DFT results

NaNO (C2/m, #12) / vdW-DF-cx / average volume per atom: 12.0 Å³ per atom
Lu₂CuSi₃ (Imm2, #44) / r2SCAN / average volume per atom: 17.6 Å³ per atom
NaMgPO₄ (sodium magnesium orthophosphate) (P2₁, #4) / r²SCAN+rVV10 / average volume per atom: 12.9 Å³ per atom [observed: NaMgPO4 (P212121): volume 10.93 Å³/atom (diffraction)]
SrCaPd2P2 (P-6m2) / r2SCAN / average volume per atom: 20.9 Å³ per atom